rhombohedral RbCO3 in R-3c, ε_biax = -2.4% in the (11-20) plane by r2SCAN => volume 19.7 Å^3/atom; vs expt.: unstrained RbCO3 (P21/c): volume = 15.37 Å³/atom (diffraction)
trigonal ZnCd3S3Se in P3m1, at p = 1 GPa by r2SCAN+D4 => volume 24.0 Å^3/atom
monoclinic cesium potassium cadmium oxide CsKCdO2 in C2/m by r2SCAN => volume 23.2 Å^3/atom
tetragonal Cu2CdSiSe4 in I-42m by LDA => volume 21.5 Å^3/atom